With HSE06+D3(BJ), we obtain for S on the Br site in rock-salt RbBr (25% S substitution) (remark: doubtful: the run may have ended in a false, metastable or unconverged electronic or spin state) a calculated largest gap near E_F of 3.863 eV, a calculated HOMO-LUMO gap of 0.000 eV and a largest local magnetic moment (spin contribution) of 0.567 μB. Measurements on undoped RbBr (Fm-3m) find a band gap of 7.2 eV.